Calculated properties

Cd₂SSe (Amm2)
functional: rev-vdW-DF2
mean atomic volume: 23.1 Å3/atom

Ba₂CuS₃ (P6̄)
functional: PW91
mean atomic volume: 35.3 Å3/atom

Si₈Ge₃C₃Sn₂ (P3m1), -1% axial strain in the [0001] direction
functional: DFT-PBE
mean atomic volume: 18.7 Å3/atom

HfTa₃Se₅O₃ (Pmm2)
functional: DFT-PBEsol
mean atomic volume: 19.3 Å3/atom

WO3 (Pm-3m), -1% uniaxial strain along [001]
functional: DFT-PBE
mean atomic volume: 13.9 Å3/atom
experiment: unstrained WO3 (P21/c): volume = 13.22 Å³/atom (diffraction)

PdCuNiSn (F4̄3m), external pressure of 7.5 GPa
functional: SCAN
mean atomic volume: 13.6 Å3/atom

Cu3Au-type Pt₃Sn
functional: PW91
mean atomic volume: 16.9 Å3/atom
experiment: volume = 16.00 Å³/atom (diffraction)

FeCuSi₄ (R3̄m)
functional: DFT (r2SCAN)
mean atomic volume: 13.3 Å3/atom